Benchmark for Mn3Pd20P6 (Fm-3m)

Lattice constant a
- calculated, PBE: 12.07 Å
- measured: 11.956 Å